r²SCAN predicts that a neutral iron monovacancy (V_Fe) in tetragonal Fe4TmGe2 (space group No. 136) (remark: 4f moments left out) has a change of the net moment by a vacancy of -2.11 μB. the study of doping limits (r2SCAN, against HSE06's band edges) gives corundum-type Nb2Mg4O9 a n-type doping limit below the conduction-band bottom of 0.31 eV. r²SCAN gives A15 trimolybdenum silicide (space group No. 223) a volume of 15 Å³/atom. Experiment gives it a volume of 14.58 Å³/atom (diffraction). r²SCAN gives monoclinic NiSrBa (space group No. 12) a theoretical band gap of 0.0 eV. r²SCAN predicts that a neutral nitrogen monovacancy (V_N) in orthorhombic Ta2MgN4 (space group No. 63) has a change of the net moment by a vacancy of 0.00 μB. r2SCAN+rVV10 predicts that the (100) face of tetragonal HgMgS2 (space group No. 122) (remark: perhaps lowered by a distortion) has a surface energy of 0.6 J/m2. r2SCAN+rVV10 predicts that the (10-10) surface of SrIn2P2 (space group P63/mmc) has a work function of 3.3 eV. r²SCAN predicts that the (10-2) face of monoclinic MnCrZr (space group No. 6) has a surface energy of 2.0 J/m2. r2SCAN+rVV10 predicts that Ag2BeGeTe4 (space group I-4) has a shear modulus of 19 GPa and a Young's modulus of 51 GPa. r²SCAN predicts that tetragonal Al5Co2Hf (space group No. 139) has a volume of 14 Å³/atom. r²SCAN gives the (130) face of orthorhombic Ta4SiC2 (space group No. 63) an adsorption energy of F by r2SCAN of -1.818 eV. r²SCAN predicts that the (001) face of tetragonal TlNbTi2 (space group No. 123) (remark: on the Ti side of (001), with the saddle 0.71 eV below the gas) has a barrier to splitting gaseous H2O in r2SCAN of 0.00 eV. HSE06+D3 predicts that monoclinic In7BiSb24S48 (space group No. 8) has a theoretical band gap with spin-orbit coupling of 1.75 eV, a density of 4.65 g/cm³ and an energy above competing phases of 122 meV/atom. r2SCAN+D4 gives monoclinic lithium tellurite (space group No. 15) a density of 3.94 g/cm³ and an energy above competing phases of -32 meV/atom. r²SCAN predicts that triclinic AgGe15Te8Se8 (space group No. 1) has a net magnetic moment of 0.0 μB/atom. HSE predicts that Ru2Ge3 (space group P-4c2) has a theoretical least direct gap of 0.78 eV. When it is measured, the band gap is 0.34 eV (tetragonal high-temperature phase, high-temperature phase, gap derived from resistivity, resistivity vs temperature). r2SCAN+rVV10 gives La4Te3S (space group R-3m) a formation energy of -2.0 eV/atom. r2SCAN+rVV10 predicts that hexagonal chromium monoarsenide (space group No. 194) has a net magnetic moment of 0.0 μB/atom. In experiments on CrAs (zincblende, F-43m), the saturation moment per atom is 1.5 μB (film, 300 K, epitaxial on GaAs(001), field in plane, SQUID magnetometry). GGA-PBEsol gives rhombohedral TaUC2 (space group No. 166) a density of 14.76 g/cm³, an energy above competing phases of -70 meV/atom and a states at Fermi level of 0.88 per eV per atom. r²SCAN gives Sc5Sb4Se (space group Immm) a formation energy of -1.3 eV/atom. r2SCANh predicts that tetragonal SnTi7Sr24O40 (space group No. 119) has a density of 4.86 g/cm³ and an energy above competing phases of 83 meV/atom. r²SCAN predicts that orthorhombic Ag5Ba6 (space group No. 71) has a density of 5.56 g/cm³, an energy above competing phases of 38 meV/atom, a cohesive energy of 2.62 eV/atom and a states at Fermi level of 0.94 per eV per atom. HSE gives monoclinic ScCuSe2 (space group No. 12) a theoretical least direct gap of 1.60 eV and a theoretical band gap with spin-orbit coupling of 1.44 eV. r2SCAN+rVV10 gives the (011) face of orthorhombic AlScY (space group No. 63) a work function of 3.2 eV. r2SCAN+rVV10 gives Bi7RhBr8 (space group P21/c) a volume of 32 Å³/atom. HSE predicts that rhombohedral AgTlO2 (space group No. 166) has a formation energy of -0.4 eV/atom. r2SCAN+rVV10 gives monoclinic titanium trisulphide (space group No. 11) an exfoliation energy of 22.2 meV/Å² and an exfoliation energy without the dispersion term of 5.2 meV/Å². r²SCAN gives monoclinic LaCCl (space group No. 12) a density of 4.29 g/cm³, an energy above competing phases of 20 meV/atom, a cohesive energy of 5.80 eV/atom and a states at Fermi level of 0.36 per eV per atom. r2SCAN+rVV10 gives the (001) face of orthorhombic WBa2O5 (space group No. 62) a surface energy of 0.7 J/m2. r²SCAN gives ErCuW2O8 (space group P2/c) a formation energy of -2.5 eV/atom. r²SCAN predicts that the (112) face of orthorhombic Ga4NiCa (space group No. 63) has an adsorption energy of whole H2 in r2SCAN of -0.40 eV. r²SCAN predicts that tetragonal CuPdHf4 (space group No. 123) has a bulk modulus of 135 GPa.